Calculated properties

DFT-LDA gives pyrite-type GeN2 [Pa-3] (uniaxial strain ∥ [111]: -2%) a calculated electronic band gap of 2.69 eV.

HISS predicts that TiIrCu4 [F-43m] (-1.2% isotropic strain within the (001) plane) has a calculated electronic band gap of 0.00 eV.

HSE gives BaPtO3 [P63/mmc] (cell parameters taken from BaNiO3) a calculated electronic band gap of 1.83 eV.

HSE predicts that CdHgSeTe [P4/nmm] has a calculated electronic band gap of 0.00 eV.

GW (G0W0 from r2SCAN) predicts that Cr2Se2ClI [Pmm2] (+2% isotropic strain within the (001) plane) has a calculated electronic band gap of 1.46 eV.

GGA-PBEsol predicts that Al4B2N4AsP [Cm] (on the lattice of Ga4B2N4AsP) has a calculated electronic band gap of 0.54 eV.

r2SCAN+D3(BJ) gives Ga4Te2SeS [Pm] (uniaxially strained by +2% along [010], zero transverse strain) a calculated electronic band gap of 0.53 eV.

GW (G0W0 from PBEsol) predicts that β-BeO has a calculated electronic band gap of 9.95 eV. Experimentally, BeO (wurtzite, P63mc) has a band gap of 10.6 eV.

PBEsol+D3(BJ) gives C18H4Cl4As4S4 [P-1] a calculated electronic band gap of 0.81 eV.

GGA-PBEsol predicts that Mn4CoRh7Al4 [P-43m] has a calculated electronic band gap of 0.00 eV.

HSE12 predicts that NiIn2SnO6 [R3] has a calculated electronic band gap of 3.41 eV.

HSE gives La2Au3Al4Ge [P-4m2] (uniaxial strain ∥ [100]: -1%) a calculated electronic band gap of 0.00 eV.

SG4 predicts that YCu2Sc2Te2O4 [I4/mmm] has a calculated electronic band gap of 0.00 eV.

DFT-LDA predicts that Ru2BiO6 [P-31m] (+1% isotropic strain within the (0001) plane) has a calculated electronic band gap of 0.00 eV.

r²SCAN gives Sr2CoH5 [I4mm] a calculated electronic band gap of 0.42 eV.

rVV10 predicts that V2Pt2Se5Te3 [P3m1] has a calculated electronic band gap of 0.00 eV.